First-principles data

Ba2ZrNbO6 (#123) by DFT-r2SCAN (remark: doubtful: it includes the strain energy of another functional's geometry) → formation energy -3.4 eV atom⁻¹
PbRuO3 (#160), in the unit cell of PbZrO3 by DFT-PBEsol → average DOS within approximately ±0.2 eV of the Fermi level 0.590 states/eV per atom, near-EF spin polarization -37.21 %, largest atomic spin magnetic moment 1.137 μB
Bi2Sb2Te3Se3, isolated sheet, under an in-plane biaxial strain of -1.6% by PET-OMat-S (machine-learned potential) → energy difference ΔE with respect to the unstrained lattice 3.211 meV/atom, average in-plane stress (tensile positive) -1.039 N/m
HfSn3O8 (I-42m), at 2.5 GPa by r2SCAN+rVV10 → average electron effective mass 0.26 m_0
ZnCuRh4O8 (#216) by MS2 → average DOS within approximately ±0.4 eV of the Fermi level 0.376 states/eV per atom
Mn3NiAs (#123) by DFT-PBEsol (remark: not the ground state; doubtful) → largest atomic spin magnetic moment 4.092 μB
rock-salt GaN, ε = +1.6% along [111], all other strain components zero by PW91 → calculated smallest valence-to-conduction band gap at the same k-point 2.126 eV [observed: unstrained GaN (wurtzite, P63mc): band gap = 3.39 eV (298 K)]
CdZn3Te4 (#8), biaxially strained by -2.25% in the (001) plane by RPBE → V/N 31 Å3/atom
ThBiSe (#129) by DFT-r2SCAN → average DOS within approximately ±0.2 eV of the Fermi level 0.418 states/eV per atom
TiO2 (Fd-3m) by DFT-PBEsol → V/N 24 Å3/atom [observed: TiO2 (P42/mnm): volume = 10.41 Å³/atom (diffraction)]
ScCo2 (#227) by DFT-PBEsol → unit-cell parameter a 6.775 angstrom, density ρ 6.957 g/cm^3, mean nearest-neighbour distance 2.533 angstrom [observed: a = 6.921 Å (C15 Cu2Mg type)]
SrRu2NbO6 (#225) by SevenNet-0 (machine-learned potential) → GH 26.72 GPa, Young's modulus (Voigt–Reuss–Hill average) 76.62 GPa, elastic constant C11 267.0 GPa, elastic constant C12 155.2 GPa, elastic constant C44 15.50 GPa
InCuH2O2 (#115), in the unit cell of NaCuH2O2 by DFT-PBE → average DOS within approximately ±0.2 eV of the Fermi level 0.125 states/eV per atom
Ga2SeS (#187), P-6m2 ordered phase, 33% dissimilar pairs by PBE+D3(BJ) → V/N 23 Å3/atom
AlBNP (#160) by DFT-r2SCAN → lowest zone-center optical phonon frequency (negative if imaginary) 210.6 cm^-1
Sn4S5Se3 (#160), [1-100] axis strained uniaxially by -2.25% by DFT (LDA) → energy difference ΔE with respect to the unstrained lattice 2.891 meV/atom, axial stress under uniaxial loading (tensile positive) -1.738 GPa
Ca2NF (#164) by DFT (LDA) → lowest zone-center optical phonon frequency (negative if imaginary) 78.95 cm^-1
cubic MoC by PW91 → average DOS within approximately ±0.2 eV of the Fermi level 0.654 states/eV per atom, ⟨vF⟩ 5.666 10⁵ m/s
Hf2Zr4C3N3 (C2/m) by DFT-PBE → V/N 12 Å3/atom
Hf2Ta2TiSe10 (#156), +1.5% biaxial (0001) strain at constant perpendicular cell length by PBE+D3(BJ) → mean nearest-neighbour distance 2.624 angstrom, minimum first-shell distance around Ta 2.626 angstrom, distance from Ta to its farthest first-shell neighbor 2.628 angstrom
In3GaNSb3 (#25) by DFT-PBEsol → average DOS within approximately ±0.2 eV of the Fermi level 0.232 states/eV per atom, GH 18.73 GPa, Young's modulus (Voigt–Reuss–Hill average) 50.59 GPa
antifluorite Mg2Pb, [001] axis strained uniaxially by -3% by DFT-PBEsol → density ρ 5.401 g/cm^3, mean nearest-neighbour distance 2.946 angstrom, minimum first-shell distance around Mg 2.946 angstrom, distance from Mg to its farthest first-shell neighbor 2.946 angstrom, average transverse strain 0.915 % [observed: unstrained Mg2Pb (antifluorite, Fm-3m): density = 5.1 g/cm³]
CdMgTe2 (#115) by DFT-PBEsol → V/N 34 Å3/atom
Sc5AlN6 (#12) by PET-MAD-S 1.6 (machine-learned potential) → GH 167.4 GPa, Young's modulus (Voigt–Reuss–Hill average) 395.0 GPa, Voigt-Reuss-Hill Poisson ratio ν_VRH 0.180, isotropic aggregate VP 9.985 km s⁻¹, speed of sound (shear waves, polycrystal) 6.239 km s⁻¹, Debye temperature from elastic wave velocities 925.5 K